1. cubic Laves phase Co2Nb: SCAN (remark: doubtful: it includes the strain energy of another functional's geometry) formation energy -0.04 eV per atom [observed: formation enthalpy = -13.7 kcal/mol (298 K)]
2. IrO4Ru [P2_1], periodic 2/2 multilayer: r²SCAN formation energy -1.02 eV per atom
3. TiTaCo [Fmmm]: r²SCAN formation energy -0.18 eV per atom
4. Ni3Sn [Pmmn]: PBEsol formation energy -0.23 eV per atom [observed: Ni3Sn (P63/mmc): formation enthalpy = -93.8 kJ/mol, or -0.243 eV per atom]
5. Cu2GeP2SiZr2 [P-4m2], periodic 1/1 multilayer: PBEsol formation energy -0.80 eV per atom
6. Al5Cu [P4/mmm]: PET-MAD-S 1.6 (machine-learned potential) formation energy -0.07 eV per atom
7. As2CdHgP2 [C222], periodic 2/2 multilayer: HSE06 (remark: doubtful: it includes the strain energy of another functional's geometry) formation energy -0.05 eV per atom
8. Ag2HfTi [Pmm2], periodic 3/3 multilayer: LDA (remark: doubtful: it includes the strain energy of another functional's geometry) formation energy -0.10 eV per atom
9. GeLa2SiTiZr [P222_1], periodic 1/1 multilayer: MACE-MPA-0 (machine-learned potential) formation energy -0.62 eV per atom
10. B4NbTa [P6/mmm], periodic 2/2 multilayer: HSE06 formation energy -0.77 eV per atom
11. BaGaSnH [P3m1]: PBEsol formation energy -0.56 eV per atom
12. AuCaCoGeSi [P-4m2], periodic 4/4 multilayer: r²SCAN (remark: doubtful) formation energy -0.43 eV per atom